First-principles data

ordered K0.5Rb0.5Au in Fm-3m by DFT-PBEsol => bulk modulus K 22 GPa
VGaCa2O6 in P2_1/c by CHGNet 0.3.0 (machine-learned potential) => bulk modulus K 149 GPa
BaSrMg4P4 in P-3m1 by PET-MAD-S 1.6 (machine-learned potential) => bulk modulus K 52 GPa
Sc4YN5 in R-3m by PET-OMAD-S (machine-learned potential) => bulk modulus K 194 GPa
InAl3SbAs3 in Cm by MACE-MPA-0 (machine-learned potential) => bulk modulus K 63 GPa
TiSi in Fm-3m by DFT-PBE => bulk modulus K 115 GPa
ZnCuO2 in P3m1 by SevenNet-0 (machine-learned potential) => bulk modulus K 123 GPa
anatase (TiO2) by DFT-PBEsol => bulk modulus K 190 GPa [expt.: bulk modulus = 178 GPa (powder, high-pressure X-ray diffraction)]
ordered Ga0.5Al0.5As in P3m1 by PET-MAD-S 1.6 (machine-learned potential) => bulk modulus K 67 GPa
VZrMg2S6 in R3 by PET-OMat-S (machine-learned potential) => bulk modulus K 71 GPa
fluorite-type CoSi2 in Fm-3m by PET-OMat-S (machine-learned potential) => bulk modulus K 178 GPa [expt.: CoSi2 (Fm-3m): bulk modulus = 158 GPa (298 K, 660 A film on Si(100), from fitted C11 and C12, Brillouin scattering)]
TaFe2 in Fd-3m by DFT-PBEsol => bulk modulus K 200 GPa
CsCl-type PbLi by MACE-MPA-0 (machine-learned potential) => bulk modulus K 30 GPa
NbTaLaYO8 in P2 by MACE-MPA-0 (machine-learned potential) => bulk modulus K 137 GPa
AlGa2As3 in P3m1 by DFT (LDA) => bulk modulus K 75 GPa
Sr2ZrMnO6 in P4/mmm by CHGNet 0.3.0 (machine-learned potential) => bulk modulus K 134 GPa
trigonal Se in P3121 by DFT-PBEsol (remark: doubtful: it relaxed to a cell whose proportions differ from the given one's by over 8%) => bulk modulus K 30 GPa [expt.: bulk modulus = 7.9 GPa (hexagonal, piston displacement)]
ordered Cd0.75Zn0.25Te in P-43m by DFT-PBEsol => bulk modulus K 44 GPa
TaSiC2 in P-4m2 by DFT-PBE => bulk modulus K 194 GPa
B2 ScAl in Pm-3m, on the lattice of ScPt by DFT-PBE => bulk modulus K 100 GPa
wurtzite InAs by vdW-DF-C09 => bulk modulus K 55 GPa [expt.: InAs (zincblende, F-43m): bulk modulus = 60 GPa]
SnIn6 in C2/m by MACE-MPA-0 (machine-learned potential) (remark: doubtful: it relaxed to a cell whose proportions differ from the given one's by over 8%) => bulk modulus K 31 GPa
SnPb in F-43m by DFT-PBEsol => bulk modulus K 35 GPa
LaAs in Fm-3m, on the lattice of LaSb by PBE+D4 => bulk modulus K 34 GPa